compound; space group; case; expt.; method; result
TaNb₄Mo; Cmmm; +2% uniaxial strain along [100]; -; LDA; density of electronic states g(E) within roughly 0.2 eV on either side of the Fermi level 1.220 states/eV per atom
Zr₂RhNiCu₂Al₂; P-4m2; -; -; SG4; V/N 15 Å³/atom
Si₅C; P-6m2; -1% uniaxial strain along [1-100]; -; HSEsol; computed band gap 0.0 eV
chalcopyrite CuGaSe2; I-42d; -; volume = 21.76 Å³/atom (293 K, diffraction); PET-OMat-S (machine-learned potential); V/N 23 Å³/atom